Within r2SCAN meta-GGA, the beta-gallia(100) surface [C2/m] (6.0 Å thin film) is found to have an electron affinity of 4.5 eV. Experimentally, the (100) surface of Ga2O3 (C2/m) has an electron affinity of 4 eV (single crystal, (100) face, photoemission spectroscopy).
A (111) surface slab of FeNi3 (slab thickness of about 8 Å) was studied in revPBE, where its net magnetic moment equals 1.2 μB/atom.
A freestanding sheet of BiSb3Se2Te4 [Cm] (1-layer slab) was studied in HSE06 hybrid DFT, where its ionization energy equals 5.3 eV.
ordered Ba0.5Sr0.5Zr0.5Ti0.5O3 [F-43m] was studied in rigid-ion Morse (force field), where its bulk modulus equals 171 GPa.